DFT results

formula & symmetry & case & method & remark & result & observed \\
\hline
Sr2NbSnO6 & P4/mmm & - & PW91 & - & D(E) averaged from about 0.2 eV below to about 0.2 eV above EF 0.278 states/eV per atom & - \\
rhombohedral RbYS2 & R-3m & +2% biaxial strain in (11-20), no Poisson relaxation & DFT-PBE & - & E(ε) − E(0) 6.467 meV/atom; mean biaxial stress (tension positive) 1.858 GPa & - \\
LaScO3 & P2/m & - & rev-vdW-DF2 & - & me* 1.32 m₀ & - \\
cubic SnS2 (tin(IV) sulfide) & Fd-3m & - & DFT-PBE & - & cell length a 10.54 Å; density 4.144 g/cm3; ⟨dNN⟩ 2.602 Å; shortest Sn–neighbor distance in the first coordination shell 2.602 Å; maximum distance from Sn to its first-shell neighbors 2.602 Å & SnS2 (hexagonal, P-3m1): density 4.5 g/cm³ \\
tetragonal TlLaTa2O7 & P4/mmm & - & SevenNet-l3i5 (machine-learned potential) & - & lowest optical phonon frequency at Γ (imaginary shown as negative) -38.50 1/cm & - \\
NbSe2 (niobium(IV) selenide) & - & nanosheet, +1.2% in-plane biaxial strain & SCAN & - & E_vac − EF 5.69 eV & - \\
MnPtBi & P42/mmc & - & DFT-PBEsol & - & net magnetic moment μ 1.47 μB/atom & - \\
monoclinic TiTaGeSi3 & C2 & - & DFT-PBE & - & volume per atom 14.9 Å^3/atom & - \\
rhombohedral ordered ZnSn0.5Si0.5O3 & R3 & (0001) biaxial strain, ε = -1.2% & mBJ & - & me* 0.37 m₀ & - \\
Pb2SnGeS6 & Amm2 & - & MACE-MPA-0 (machine-learned potential) & doubtful: it relaxed to a cell whose proportions differ from the given one's by over 8% & volume per atom 31.6 Å^3/atom & - \\
cristobalite-type BAsO4 & I-4 & +2% biaxial strain in the (110) plane & DFT-PBEsol & - & lowest optical phonon frequency at Γ (imaginary shown as negative) 189.3 1/cm; average electronic part of the relative permittivity 3.062; isotropically averaged refractive index n(λ → ∞) 1.750 & unstrained BAsO4 (tetragonal, I-4): refractive index 1.68 (at 589 nm) \\
CuAlTe2 & P3m1 & at 6 GPa & DFT (LDA) & without LO-TO splitting & highest optical phonon frequency at Γ 392 1/cm & - \\
rhombohedral SbFeO3 & R3c & - & MACE-MPA-0 (machine-learned potential) & without LO-TO splitting & highest optical phonon frequency at Γ 664 1/cm & - \\
AgCuS & Pnma & - & DFT-PBE & - & theoretical direct band gap 0.569 eV & AgCuS (room-temperature orthorhombic (beta), Cmc21): band gap 1.25 eV (powder, 300 K, diffuse reflectance) \\
trigonal SnO2 (stannic oxide) & P3221 & - & DFT-PBEsol & - & lowest optical phonon frequency at Γ (imaginary shown as negative) 96.32 1/cm; average electronic part of the relative permittivity 3.964 & SnO2 (P42/mnm): electronic permittivity 4.05 (average over crystal directions) \\
MnAg & R-3m & - & DFT (LDA) & not the ground state; doubtful: it includes the strain energy of another functional's geometry & formation energy per atom 0.65 eV per atom & - \\
tetragonal Pt2Si (diplatinum silicide) & I4/mmm & +1% biaxial strain in (001), no Poisson relaxation & DFT-PBEsol & - & lowest optical phonon frequency at Γ (imaginary shown as negative) 134.3 1/cm & - \\
hexagonal Y2AlN3 & P63mc & lattice fixed to that of In2AlN3 & PBE0@PBE & - & theoretical bandgap energy 3.85 eV & - \\
Mn4Te3Se & R-3m & +0.75% uniaxial strain along [0001] & DFT-PBEsol & - & largest single-site spin moment (m_max) 3.941 Bohr magnetons; E(ε) − E(0) 0.167 meV/atom; σ (uniaxial, tension positive) 0.479 GPa & - \\
trigonal ordered W0.75Mo0.25S0.5Se1.5 & P3m1 & uniaxially strained by -2.4% along [11-20] & GFN1-xTB (tight binding) & doubtful & me* 0.75 m₀ & - \\
monoclinic ordered In0.25Sc0.5Al0.25N & P2/m & - & DFT-PBE & - & average distance from the In site to its 6 nearest neighbors 2.278 Å & - \\
tetragonal SrZrO3 (strontium zirconium oxide) & P4mm & - & DFT-PBEsol & - & density 5.305 g/cm3; ⟨dNN⟩ 2.164 Å; cell length a 4.117 Å; c-axis lattice parameter 4.188 Å; average distance from the Sr site to its 4 nearest neighbors 2.665 Å & SrZrO3 (Pnma): density 5.48 g/cm³ \\
monoclinic ordered Sn0.4Si0.6 & Cm & (001) biaxial strain, ε = -1% & DFT-PBEsol & - & lowest optical phonon frequency at Γ (imaginary shown as negative) 56.84 1/cm & - \\
alpha-lead difluoride & Pnma & (010) biaxial strain, ε = -0.5% & DFT-PBEsol & - & theoretical direct band gap 4.463 eV & unstrained PbF2 (CaF2 type, Fm-3m): band gap 5.0 eV (approximate) \\